DFT results

| crystal | space group | system | expt. | theory | result |
|---|---|---|---|---|---|
| SrZnC2N4 | P21/m | - | - | optB88-vdW+U | computed largest gap near EF 3.153 eV; computed HOMO-LUMO gap 3.153 eV |
| chromium triiodide | P-31m | - | CrI3 (C2/m): optical gap = 1.14 eV (single crystal, 300 K, transmittance and reflectance); CrI3 (R-3): ordered moment = 3 μB (for Cr, 4 K, neutron powder diffraction) | r2SCAN0 | computed largest gap near EF 2.585 eV; computed HOMO-LUMO gap 2.585 eV; highest spin moment of any atom 3.363 μ_B |
| KBr2Cl | Cm | - | - | DD-r2SCANH | computed largest gap near EF 4.713 eV; computed HOMO-LUMO gap 4.713 eV |
| Ba2Ag2SeTeF2 | P4mm | Bi on the Se site (Bi_Se), 1 in 4 | - | r²SCAN | computed largest gap near EF 1.421 eV; computed HOMO-LUMO gap 0.000 eV |
| ZnGaNO | Pca21 | Ge on the Ga site (Ge_Ga), 1 in 8 | - | SOGGA | computed largest gap near EF 1.141 eV; computed HOMO-LUMO gap 0.000 eV |
| Sb6STe8 | - | nanosheet | - | HSE06 | computed largest gap near EF 1.109 eV; computed HOMO-LUMO gap 1.109 eV |
| LaCuCdAs2 | P3m1 | - | - | HSE06 | computed largest gap near EF 0.533 eV; computed HOMO-LUMO gap 0.533 eV |
| Cu2ZnSnSSe3 | P1 | In on the Sn site (In_Sn), 1 in 4 | Cu2ZnSn(S0.25Se0.75)4 (alloy, kesterite, I-4): optical gap = 1.1 eV (film, solar cell absorber, S/(S+Se) ratio by EDS, external quantum efficiency) | MS1 | computed largest gap near EF 0.287 eV; computed HOMO-LUMO gap 0.000 eV |